Calculated properties

PET-MAD-S 1.6 (machine-learned potential) gives tetragonal Hf3ZrO8 in P-4m2 a cell volume per atom of 11.2 Å³/atom.
PET-OMat-S (machine-learned potential) predicts that trigonal TaVCN in P3m1 has an elastic stiffness coefficient c44 of 144.1 GPa.
MEAM (force field) predicts that Mo in Im-3m (at 4.5 GPa) has a cell volume per atom of 15.3 Å³/atom. Experiment gives Mo (Im-3m) at ambient pressure a volume of 15.57 Å³/atom (diffraction).
HSE06@PBE gives trigonal Cd2HgF6 in P-3m1 (-1.5% biaxial strain in the (0001) plane) a computed minimum direct band gap of 3.863 eV.
PBEsol predicts that monoclinic ZrV3O8 in C2/m (-1% uniaxial strain along [010]) has a cell volume per atom of 10.4 Å³/atom.
r²SCAN gives monoclinic Ni5Ge2Si3 in C2/m a cell volume per atom of 12.7 Å³/atom.
PBE predicts that orthorhombic RuCoPtSi6 in Cmmm has a computed E_g of 0.00 eV.
LDA gives cubic PtS2 in Pa-3 a cell volume per atom of 16.1 Å³/atom. Experiment gives PtS2 (P-3m1) a volume of 18.26 Å³/atom (diffraction).
r²SCAN predicts that orthorhombic In3Pb in Cmmm (on the lattice of In3Ga) has a density of states N(E) averaged over approximately E_F ± 0.2 eV of 0.401 states/eV per atom and a mean magnitude of the group velocity on the Fermi surface of 11.84 10⁵ m/s.
PBE0 gives orthorhombic P2O3 in Pccn a computed minimum direct band gap of 4.269 eV.
PBE+U gives Sr6MnNb2O12 in C2/m a largest local magnetic moment (spin contribution) of 4.550 Bohr magnetons.
PBE predicts that CdZnO2 in R3m (+2% biaxial strain in the (0001) plane) has a strain energy of 5.181 meV atom⁻¹ and an average of the two in-plane principal stresses (tension taken as positive) of 2.943 GPa.
PBEsol predicts that Li2MnF6 in P-3m1 (+1% biaxial strain in the (0001) plane) has a cell parameter a of 8.581 Å, a unit-cell edge length c of 4.354 Å, a ρ_calc of 3.280 g cm⁻³, a mean nearest-neighbor separation of 1.858 Å, a min. Li–1NN distance of 1.992 Å and a maximum distance from Li to its first-shell neighbors of 2.100 Å. As measured, unstrained Li2MnF6 (P-3m1) has a = 8.42, c = 4.59 Å (diffraction).
PW91 gives pyrite-type PdS2 in Pa-3 a density of states N(E) averaged over approximately E_F ± 0.4 eV of 0.571 states/eV per atom.
HSE06 predicts that trigonal PbCdTe2 in P3m1 has a computed minimum direct band gap of 1.971 eV.
PBE0@PBE gives trigonal GeSi3O8 in P3 (+1.2% biaxial strain in the (0001) plane) a computed minimum direct band gap of 7.420 eV.